Simulation summary

| Crystal | Symmetry | System | experiment | Method | Atomic volume [Å³/atom] |
|---|---|---|---|---|---|
| LiNbO3-type zinc metagermanate | - | - | - | rigid-ion Morse (force field) | 9.4 |
| AlCr2LuO6 | R3 | - | - | r2SCAN+rVV10 | 10.2 |
| CaGeF6 | P-31c | - | - | DFT (PBEsol) | 14.1 |
| Zn2SeTe | R3m | R3m ordered phase, 50% dissimilar pairs | - | PET-OMat-S (machine-learned potential) | 26.6 |
| PtAgB2F8 | P-3m1 | - | - | mBEEF | 15.1 |
| beta-TaNO | P2_1/c | at 10 GPa | TaNO (P21/c) at ambient pressure: volume = 10.76 Å³/atom (diffraction) | r2SCAN meta-GGA | 10.3 |
| HgPt2Sc | P4/mmm | - | - | r2SCAN meta-GGA | 17.4 |
| Hg2Cd2MgTe5 | C2/m | - | - | PET-OMAD-S (machine-learned potential) | 26.9 |